Simulation summary

MoRu3Al2 (space group Cmmm) | DFT-HSE06 | DOS within ~0.2 eV of EF: 0.186 states/eV per atom
Fe3 Ge1 (space group Pm-3m), +1.6% (001) biaxial strain | DFT-r2SCAN | DOS within ~0.2 eV of EF: 0.390 states/eV per atom | average Fermi velocity: 5.290 10⁵ m/s | degree of spin polarisation around EF: 6.52 % | maximum atom-resolved spin moment: 2.769 Bohr magnetons | E_strained − E_unstrained: 3.232 meV/atom | average in-plane normal stress (+ tensile, − compressive): 2.533 GPa [experimental value: unstrained Fe3 Ge1 (Pm-3m): ordered moment = 2.2 μB (for Fe, magnetization and Mossbauer spectroscopy)]
HfVSe3Te (space group P3m1) | rVV10+SOC | DOS within ~0.2 eV of EF: 0.555 states/eV per atom | maximum atom-resolved spin moment: 1.382 Bohr magnetons | largest absolute orbital contribution to an atom's magnetic moment: 0.033 Bohr magnetons
RuGe (space group P6/mmm), on the lattice of FeGe | DFT-HSE06 | DOS within ~0.2 eV of EF: 0.360 states/eV per atom | degree of spin polarisation around EF: -40.45 % | maximum atom-resolved spin moment: 0.986 Bohr magnetons
Ge1 Ir1 Ti1 (space group P-6m2), ε_[0001] = +0.75%, uniaxial | r2SCAN+SOC | DOS within ~0.2 eV of EF: 0.667 states/eV per atom | average Fermi velocity: 4.107 10⁵ m/s | E_strained − E_unstrained: 0.870 meV/atom | stress along the uniaxial loading direction (positive for tension): 2.373 GPa
Ba2 Cu1 N1 Ti1 (space group P4/mmm) | HSEsol | DOS within ~0.2 eV of EF: 0.348 states/eV per atom
In1 Nb1 Sn1 (space group Cmcm), in the unit cell of ZrInSn | DFT-HSE06 | DOS within ~0.2 eV of EF: 0.269 states/eV per atom
Ca1 In1 Ni2 Zn2 (space group P-3m1), in the unit cell of CaNi2AgZn2 | WC | DOS within ~0.2 eV of EF: 0.411 states/eV per atom
TaRhNi2 (space group I-4m2) | MS1 | DOS within ~0.2 eV of EF: 0.699 states/eV per atom | average Fermi velocity: 3.150 10⁵ m/s
C1 N2 Zr4 (space group I4/mmm) | DFT-PBEsol | DOS within ~0.2 eV of EF: 0.508 states/eV per atom
HfTi2Si6 (space group C222) | DFT-HSE06 | DOS within ~0.2 eV of EF: 0.312 states/eV per atom
Ag4 Al1 (space group Cmmm) | r2SCAN+D4+SOC | DOS within ~0.2 eV of EF: 0.275 states/eV per atom
Ag1 Ga1 Pd1 Pt1 (space group I4/mmm) | vdW-DF-cx | DOS within ~0.2 eV of EF: 0.272 states/eV per atom
Au3 Zn1 (space group Cmmm) | DFT-r2SCAN | DOS within ~0.2 eV of EF: 0.286 states/eV per atom | average Fermi velocity: 9.790 10⁵ m/s | directionally averaged bare plasma frequency: 7.749 eV | mean ρ0 × λ over crystal directions: 9.888 10⁻¹⁶ Ω m²
HfCuGa (space group P-6m2) | DFT-PBEsol | DOS within ~0.2 eV of EF: 0.339 states/eV per atom | shear modulus (VRH average): 83.66 GPa | Young's modulus E in the Hill approximation: 209.5 GPa | c11: 258.0 GPa | c12: 97.18 GPa | c13: 94.74 GPa
Au3 Bi2 Ge1 (space group I4/mmm) | OFR2 | DOS within ~0.2 eV of EF: 0.437 states/eV per atom
Mg1 N1 Zr3 (space group Pmmm), under 8 GPa | DFT-HSE06 | DOS within ~0.2 eV of EF: 0.394 states/eV per atom
Ag1 La1 Te1 (space group P4/nmm), ε_[100] = +1.5%, uniaxial | DFT-r2SCAN | DOS within ~0.2 eV of EF: 0.220 states/eV per atom | E_strained − E_unstrained: 0.856 meV/atom | stress along the uniaxial loading direction (positive for tension): 0.618 GPa
Al1 Cu1 Ru2 (space group P4/mmm) | LAK | DOS within ~0.2 eV of EF: 0.771 states/eV per atom
Au1 Cu1 (space group Pmmn) | DFT (LDA) | DOS within ~0.2 eV of EF: 0.269 states/eV per atom | average Fermi velocity: 9.780 10⁵ m/s
ordered InAs0.25P0.75 (space group Pm-3m), ε_[110] = -2%, uniaxial | r2SCAN+D3(BJ) | DOS within ~0.2 eV of EF: 0.540 states/eV per atom
YAgCuSi2 (space group I-4m2) | DFT (LDA) | DOS within ~0.2 eV of EF: 0.207 states/eV per atom
Mn1 P4 Ru1 (space group P2/m) | DFT-PBEsol | DOS within ~0.2 eV of EF: 0.426 states/eV per atom | degree of spin polarisation around EF: -64.54 % | maximum atom-resolved spin moment: 0.917 Bohr magnetons
A15 Ti3Ir (space group Pm-3n), +3.6% biaxial strain in the (001) plane | DFT-PBEsol | DOS within ~0.2 eV of EF: 1.155 states/eV per atom | E_strained − E_unstrained: 12.32 meV/atom | average in-plane normal stress (+ tensile, − compressive): 4.371 GPa